rhombohedral BaAg$_{2}$Pb in R$\bar{3}$m, -3% uniaxial strain parallel to [0001] by PET-OMat-S (machine-learned potential) → energy relative to the unstrained cell 1.647 meV/atom, uniaxial stress, positive in tension -0.566 GPa
trigonal TiCr$_{3}$Al$_{2}$C$_{2}$ in P3m1, +1.2% uniaxial strain parallel to [11$\bar{2}$0] by PET-OMAD-S (machine-learned potential) → volume 11.5 Å³ per atom
Pd by rSCAN → volume 14.9 Å³ per atom; vs experimental value: volume = 14.75 Å³/atom (diffraction)
tetragonal MnPtSb in P4/nmm by PET-OMat-S (machine-learned potential) → volume 20.6 Å³ per atom; vs experimental value: MnPtSb (F-43m): volume = 19.81 Å³/atom (diffraction)
trigonal Ca$_{3}$SnI$_{8}$ in P3m1 by vdW-DF-cx → hole mass (harmonic mean over directions) 2.411 m_e
orthorhombic CuInSn in Amm2 by r2SCAN meta-GGA → density of states within about 0.2 eV of the Fermi level 0.318 states/eV per atom, mean Fermi velocity 11.52 10⁵ m/s
Mg2CdZnO4 in P3m1 by GW (G0W0 from PBEsol) → calculated band gap 2.16 eV
trigonal HfVTiO$_{6}$ in P3m1, at 10 GPa by DFT (PBEsol) → magnetic moment 0.11 μB per atom
trigonal ZnCdNF in P3m1, at 5 GPa by DFT-LDA → density of states within about 0.2 eV of the Fermi level 0.119 states/eV per atom
CrTiTaN3 in P3m1 by DFT (PBE) (remark: doubtful) → density 9.292 g/cm³, mean distance to the nearest neighbour 2.097 Å, lattice constant a 3.009 Å, lattice constant c 14.72 Å, mean distance from the Ta site to its 6 nearest neighbours 2.182 Å
TiSnSe$_{4}$, nanosheet by DFT (PBE) → density of states within about 0.2 eV of the Fermi level 0.199 states/eV per atom
LiAlBr4 in Cmmm, No. 65 by PBE+D3(BJ) → electron effective mass 0.33 electron masses
tetragonal ZrWTe$_{8}$ in P422, +0.8% uniaxial strain parallel to [110] by DFT (PBEsol) → mean transverse strain -0.175 %
orthorhombic ZnVFeO$_{4}$ in Cmcm by r2SCAN meta-GGA → magnetic moment 0.71 μB per atom
Sn2PbSi5 in Cmm2, -1% biaxial strain in the (001) plane by r2SCAN meta-GGA → volume 25.3 Å³ per atom
hP12-WB$_{2}$ by DFT (PBE) → lattice constant a 3.019 Å, lattice constant c 14.03 Å, density 12.32 g/cm³, mean distance to the nearest neighbour 1.942 Å; vs experimental value: a = 2.981 Å (powder, 300 K, X-ray diffraction); WB2 (hexagonal): density = 12.75 g/cm³